Calculated properties

At the PET-OMAD-S (machine-learned potential) level, rhombohedral TiBaO$_{3}$ shows a mean atomic volume of 12.8 Å³/atom. In the lab, it shows a volume of 12.84 Å³/atom (diffraction).
At the RPBE level, the Fe-Ru-Pd compound Fe$_{2}$RuPd (Pmmm) (lattice parameters set to Fe$_{2}$CoPd values) shows a net magnetization of 1.23 Bohr magnetons per atom.
According to PBEsol, Ga$_{2}$AlP$_{3}$ (gallium aluminum phosphide) (P3m1) has a mean atomic volume of 20.2 Å³/atom.
At the PBEsol level, c-BN (under uniaxial strain of +3% in the [111] direction, other dimensions fixed) shows a lowest optical phonon frequency at Γ (imaginary shown as negative) of 955.5 cm-1.
According to WC, the Fe-Co-Ag-Pb compound FeCoAgPb (F$\bar{4}$3m) has a calculated band gap of 0.00 eV.
At the PBEsol+D3(BJ)+SOC level, rocksalt HgS (at 6 gigapascals) shows an average DOS within approximately ±0.2 eV of the Fermi level of 0.412 states/eV per atom and an average band velocity magnitude at E$_{F}$ of 6.590 10⁵ m/s.
At the AM05 level, V$_{6}$FeGe (vanadium iron germanide) (Pm$\bar{3}$) shows an average DOS within approximately ±0.2 eV of the Fermi level of 0.923 states/eV per atom.
According to PBEsol, Ba$_{2}$TiSnO$_{6}$ (barium titanium tin oxide) (P4/mmm) has a formation energy of -2.76 eV per atom.
According to r2SCAN, wurtzite BeTe has an elastic stiffness c33 of 140.4 GPa and an elastic stiffness c44 of 35.06 GPa.
At the PBEsol level, SnWO$_{5}$ (tin tungsten oxide) (Pm) ((001) in-plane biaxial strain of -0.75%) shows a strain-induced change in total energy of 1.667 meV atom⁻¹ and an average in-plane stress (tensile positive) of -2.208 GPa.
At the r2SCAN level, a sheet of BSb (-1% biaxial strain in its plane) shows a strain-induced change in total energy of 5.721 meV atom⁻¹ and a mean normal membrane stress (tension positive) of -1.444 N/m.
According to PBEsol, Al$_{3}$As$_{2}$Sb (P3m1) (under biaxial strain of +1.5% in the (10$\bar{1}$0) plane, other dimensions fixed) has a lowest optical phonon frequency at Γ (imaginary shown as negative) of 52.75 cm-1.